First-principles data

Q: What does HSE06@PBE give for cubic magnesium germanide?
A: The computed band-gap energy is 0.57 eV.
In the lab, it shows a band gap of 0.53 eV (300 K, indirect).

Task: estimate the HSE06@PBE result for a free-standing 2D crystal of Janus SSeSn in P3m1 (2-layer slab).
Answer: computed band-gap energy 1.45 eV
As measured, SSeSn (alloy, P-3m1) has a band gap of 1.59 eV (nanostructure, diffuse reflectance).